GGA-PBE predicts that Rh3Ta (L12) at Ta richness 0.18 has an average WF of 4.60 eV and a scatter in the work function φ of 297 meV. r²SCAN gives Mg₂SrN₂ (space group P3̄m1, No. 164) a magnetization M of 0.00 μB per atom. VASP (PBE) gives MoC on 2.4 nm HfO2 and 0.7 nm SiO2, cap plane with 1 Al a threshold voltage (Vt) of -0.223 V, a log10 of the gate leakage current density of -4.04 A/cm², a channel charge Qch/q of 13.5 10¹²/cm² and an effective workfunction of 3.99 eV. r²SCAN predicts that Ir₁₂Lu₁₁Ba (space group P4/mmm, No. 123) has a magnetization M of 0.00 μB per atom. HSE06 predicts that InMgBr₃ (space group Pnma, No. 62) has a calculated minimum direct band gap of 3.12 eV, a theoretical density of 4.12 g/cc and a decomposition energy (negative if stable) of 8 meV/atom. HSE (25% exact exchange in Si, 33% in Ge) defect energies with mass action gives a crystal of silicon grown at 850 °C with boron impurities at a density of 10^20.04 cm⁻³ a log10 of the hole concentration in cm⁻³ of 20.04 and a supersaturation expressed as a chemical potential difference of 0.518 eV. r²SCAN gives Pt₂LuSi₂ (space group C2/m, No. 12) an atomic volume of 17.0 Å³ per atom. In experiments on Pt2LuSi2 (I4/mmm), the volume is 16.67 Å³/atom (diffraction). HSE06 gives Ca₄BaTe₅ (space group P6₃/mmc, No. 194) a calculated minimum direct band gap of 3.05 eV. r2SCAN (on a learned potential's structures, which DFT didn't relax again where its forces were small, with any size correction from that potential's own relaxations) gives RbCaF₃ (rubidium calcium fluoride) (space group Pm3̄m, No. 221) (ion: F, by: vacancy, directions: 1) a fluorine vacancy migration energy of 0.39 eV. HSE06+D3 gives ZrNF (zirconium nitride fluoride) (space group Pmmn, No. 59) a magnetization M of 0.00 μB per atom. r²SCAN gives PbZr₃H₅ (space group P4/nmm, No. 129) a calculated bandgap of 0.00 eV. r²SCAN predicts that rhombohedral LaOF (space group R-3m) has a self-trapped hole (STH) binding energy of 0.62 eV, a depth of the hole polaron level of 2.08 eV and an energy barrier for small-polaron hopping of holes of 0.15 eV. r2SCAN+rVV10 gives AlVO₄ (aluminum vanadate) (space group C2/m, No. 12) a magnetization M of 0.00 μB per atom. GGA-PBEsol predicts that C54 titanium digermanide (space group Fddd, No. 70) (compare: elements) has a PBEsol equilibrium volume of 15.50 Å³ per atom and a PBEsol formation energy of -0.519 eV/atom. When it is measured, the volume is 15.97 Å³/atom (diffraction). r²SCAN gives IrPt5Sn2 (space group I4mm) an enthalpy of formation of -0.20 eV/atom. r²SCAN predicts that ScPS (001) (space group Pnma, No. 62) has a surface energy γ of 0.80 J/m2. r2SCAN+rVV10 predicts that IrV (space group Pmma, No. 51) has an E_coh of 6.80 eV/atom. r2SCAN+D4 predicts that Cu₂SO₄ (copper(I) sulfate) (space group Fddd, No. 70) has a magnetization M of 0.00 μB per atom. r²SCAN gives SnCoHo (space group Pnma, No. 62) an atomic volume of 20.6 Å³ per atom. r²SCAN predicts that Ni₄GdAs₂ (space group P4₂/mnm, No. 136) has an atomic volume of 14.0 Å³ per atom. GGA-PBE gives SnPt₂Lu₅ (space group I4/mcm, No. 140) an atomic volume of 24.4 Å³ per atom. GGA-PBE predicts that Ba2GeSi (space group Pmmn) has a theoretical density of 4.78 g/cc, a decomposition energy (negative if stable) of 8 meV/atom, an E_coh of 3.54 eV/atom and a density of states at the Fermi level of 0.31 per eV per atom. HSE06 predicts that K2AgP (space group Cmcm) has a calculated minimum direct band gap of 1.93 eV. HSE06 predicts that CePH (space group P63/mmc) has a calculated bandgap of 0.83 eV. r²SCAN predicts that the (111) surface of CaLaNi4 (space group F-43m) (no spin) has a surface energy γ of 1.15 J/m2. r2SCAN+rVV10 gives GaCdI₃ (101̄1) (space group R3̄, No. 148) a surface energy γ of 0.22 J/m2. r2SCAN+rVV10 predicts that Cu₃Rb₃As₂ (space group P6₃mc, No. 186) has a theoretical density of 4.22 g/cc, a decomposition energy (negative if stable) of 59 meV/atom and an E_coh of 2.92 eV/atom. r²SCAN predicts that Ga₃AsTe₂ (space group P6₃/mcm, No. 193) has an atomic volume of 32.0 Å³ per atom. r²SCAN predicts that AuRhHf₂ (space group P4/nmm, No. 129) has an atomic volume of 18.3 Å³ per atom. r²SCAN gives Ni₂CeGe₂ (space group I4/mmm, No. 139) a magnetization M of 0.00 μB per atom. VASP (PBE) gives the magnesium–phosphorus defect pair in the GaN lattice an energy level above the valence-band maximum (VBM) of 0.5885 eV, a temperature of the DLTS peak maximum of 284 K, a luminescence photon energy of 2.51 eV and a radiative electron trapping coefficient of 1.40 10⁻¹³ cm³/s. r2SCAN+rVV10, averaged at 300 K gives SnInF₇ (space group P2₁, No. 4) an avg. mh* of 21.41 m0.